Calculated properties

Task: estimate the r2SCAN+U+rVV10 result for V3OF11 in P2_1, No. 4.
Answer: energy above hull 13 meV/atom

Task: estimate the r2SCAN + spin-orbit coupling result for Fe2(C2O4)(HPO4)2·4H2O in P21/c.
Answer: orbital moments (spins along c, Fe) 0.015 μB and orbital moments (spins along b, Fe) 0.014 μB

Task: estimate the DFT-r2SCAN result for V_O in a-ZnSnO3 (site average at EF = Ev, μ from the O2 molecule) (remark: the same calculation in HSE06 failed its lab check; a learned potential made the glass; only 1 of 6 sites gave a value).
Answer: formation energy (charge -1) 5.99 eV

Q: What does r2SCAN with HSE06 band edges give for Al on Hf's site in HfO2 in Pca21 (in the growth that favours it most) (remark: further charges may be stable)?
A: The formation energy with Fermi level at valence band top (charge +1) is 1.54 eV, the formation energy with Fermi level at valence band top (charge 0) is 2.75 eV and the formation energy with Fermi level at valence band top (charge -1) is 3.81 eV.

Q: What does r2SCAN+rVV10 give for the Sb(0001)/BiOCl(001) interface?
A: The spacing is 2.94 Å.

Task: estimate the r2SCAN with HSE06 band edges result for Al_Ti in MgTi2O2(PO4)2 in P2_1/c, No. 14 (defect formation energy minimized over growth conditions).
Answer: formation energy with Fermi level in mid gap 1.15 eV

Q: What does r2SCAN with HSE06's shift give for a-Ge-Sb-Te (34 at.% Sb and 32 at.% Te, balance Ge) (remark: a learned potential made the glass; this method failed a lab check: Tauc gap, between like materials)?
A: The theoretical Tauc gap is 0.363 eV.

Task: estimate the r2SCAN + spin-orbit coupling result for Hf2MnGa2 in C2/m, No. 12.
Answer: magnetic anisotropy constant 0.54 MJ/m³ and magnetic anisotropy energy 0.30 meV per magnetic atom

Task: estimate the DFT-r2SCAN result for CsPu2O6 in P-1, No. 2.
Answer: cohesive energy 5.44 eV/atom and density 6.84 g/cm³

Q: What does r2SCAN + spin-orbit coupling give for Ni3Rh2Ir2 in C2/m?
A: The orbital moments (spins along [0.10 0 1], Rh) is 0.030 μB, the orbital moments (spins along [0.10 0 1], Ir) is -0.006 μB, the orbital moments (spins along [1 0 −0.02], Rh) is 0.021 μB and the orbital moments (spins along [1 0 −0.02], Ir) is 0.031 μB.

Task: estimate the DFT-r2SCAN result for HoRu3B2 in P6/mmm, No. 191.
Answer: lowest plasmon 12.58 eV

Task: estimate the DFT-r2SCAN result for Nb2MnSi3 in P6_3/mmc, No. 194.
Answer: Curie temperature 179 K, mean field temperature 208 K, Curie Weiss temperature 208 K, magnon bandwidth 136 meV, spin wave stiffness 753 meV Å² and exchange stiffness 4.2 pJ/m

Q: What does r2SCAN+rVV10 give for MgGaAlTe3Se in P1?
A: The rms displacement at 298 K (Al, a) is 0.121 Å, the rms displacement at 298 K (Al, b) is 0.122 Å, the rms displacement at 298 K (Al, c) is 0.111 Å, the rms displacement at 298 K (Te, a) is 0.114 Å, the rms displacement at 298 K (Te, b) is 0.116 Å and the rms displacement at 298 K (Te, c) is 0.117 Å.

Task: estimate the r2SCAN+U result for Ba2MoF8 in C2/m, No. 12.
Answer: energy above hull 34 meV/atom

Q: What does r2SCAN+rVV10 shifted to the HSE06 gap give for CsLiCuBr4 in P-1, No. 2?
A: The refractive index at 589 nm (at 28° from a) is 2.20, the refractive index at 589 nm (at 42° from c) is 2.33 and the refractive index at 589 nm (at 34° from b) is 2.58.

Task: estimate the r2SCAN+rVV10 with HSE06 band edges result for N on S's site in 1T-HfS2 in P-3m1 (in the growth that favours it most).
Answer: formation energy with Fermi level in mid gap 1.15 eV

Q: What does r2SCAN + spin-orbit coupling give for Sc4CoRh2 in R-3m, No. 166?
A: The orbital moments (spins along a, Co) is 0.048 μB, the orbital moments (spins along [0.50 1 0.27], Co) is 0.048 μB and the orbital moments (spins along [0.50 1 0.27], Rh) is 0.004 μB.

Task: estimate the DFT-r2SCAN result for cation-ordered rock-salt lithium orthoniobate (at 300 kelvin).
Answer: lattice thermal conductivity in 100 nm grains 2.9 W/(m K), isochoric heat capacity 3.37 MJ/(m³ K), heat capacity weighted anharmonic linewidth percent of frequency 3.8 and cubic forces at classical thermal displacements percent of harmonic 16

Task: estimate the r2SCAN with HSE06 band edges result for Y on Ba's site in Ba2LaTaO6 in P21/c (in the growth that favours it most) (remark: further charges may be stable).
Answer: formation energy with Fermi level at valence band top (charge +1) -1.83 eV, formation energy with Fermi level at valence band top (charge 0) 2.89 eV and formation energy with Fermi level at valence band top (charge -1) 8.36 eV

Task: estimate the r2SCAN+rVV10 with HSE06 band edges result for a film of CuGaS2(110) [I-42d] on Si(110) [Fd-3m] (remark: not checked against measurements).
Answer: conduction offset (film less substrate) 0.42 eV

Task: estimate the DFT-r2SCAN result for La2RuIrP2O2 in P-4m2, No. 115.
Answer: quadrupole coupling size (Ru) 6.00 MHz, highest NQR line (Ru) 1.80 MHz, field gradient Vzz (Ir) 14.3 ×10²¹ V/m², field gradient's asymmetry (Ir) 0.00, quadrupole coupling size (Ir) 282 MHz and highest NQR line (Ir) 141 MHz

Experiment gives Ag2WO4 (Pnn2) an optical gap of 3.22 eV (at an unstated temperature, on a commercial sample).
Q: What does G₀W₀@r2SCAN, plus r2SCAN's shift by spin-orbit coupling give for Ag2WO4 (silver tungstate) in Pnn2, No. 34 (at the r²SCAN equilibrium geometry)?
A: The theoretical band gap is 3.19 eV.

Task: estimate the r2SCAN + spin-orbit coupling result for Hf2Mn3Si in P6_3/mmc, No. 194.
Answer: magnetic anisotropy constant 2.90 MJ/m³ and magnetic anisotropy energy 0.54 meV per magnetic atom

Task: estimate the DFT-r2SCAN result for SrAg2GeSe2S2 in C2, No. 5.
Answer: rms displacement at 298 K (Ag, a) 0.146 Å, rms displacement at 298 K (Ag, b) 0.194 Å, rms displacement at 298 K (Ag, c) 0.140 Å, rms displacement at 298 K (Sr, a) 0.180 Å, rms displacement at 298 K (Sr, b) 0.114 Å and rms displacement at 298 K (Sr, c) 0.163 Å

Task: estimate the HSE06 + spin-orbit coupling result for valence-band holes in CaAuP in P6_3/mmc, No. 194.
Answer: Seebeck coefficient at 300 K (doping 1e+18 per cm³) -86 μV/K, Seebeck coefficient at 300 K (doping 1e+19 per cm³) -44 μV/K and Seebeck coefficient at 300 K (doping 1e+20 per cm³) 55 μV/K

Task: estimate the DFT-r2SCAN result for Ca2RuSnN in P4/mmm, No. 123.
Answer: elastic constant (C66) 10.7 GPa

Task: estimate the r2SCAN+rVV10 with HSE06 band edges result for a film of Y3Al5O12(110) [Ia-3d] on PbS(110) [Fm-3m] (remark: this method missed its lab check).
Answer: conduction offset (film less substrate) 2.85 eV

Q: What does DFT-r2SCAN give for the 193Ir Mössbauer spectrum of MgCoIrGa in F-43m?
A: The isomer shift against Ir metal (Ir) is 0.07 mm/s, the quadrupole splitting (Ir) is -0.02 mm/s, the field gradient Vzz (Ir) is -0.124 ×10²¹ V/m² and the field gradient's asymmetry (Ir) is 0.00.

Q: What does DFT-r2SCAN give for NaLi2HgF8 in P2/m?
A: The volume is 12.4 Å³ per atom.

Q: What does DFT-HSE06 give for AcTi4S8 in R-3m, No. 166?
A: The sizes of the largest moments within atomic spheres (Ti) is 0.64 μB.

Task: estimate the DFT-r2SCAN result for Zr4Rh5Ir in C2/m.
Answer: field gradient Vzz (Ir) 23.7 ×10²¹ V/m², field gradient's asymmetry (Ir) 0.99, quadrupole coupling size (Ir) 467 MHz and highest NQR line (Ir) 269 MHz

Task: estimate the r2SCAN + spin-orbit coupling result for Fe6Pd5Pt in Immm, No. 71.
Answer: magnetic anisotropy constant 2.38 MJ/m³, magnetic anisotropy energy 0.41 meV per magnetic atom, magnetic anisotropy field 4.0 T, magnetic hardness parameter 1.16 and bound on the energy product 444 kJ/m³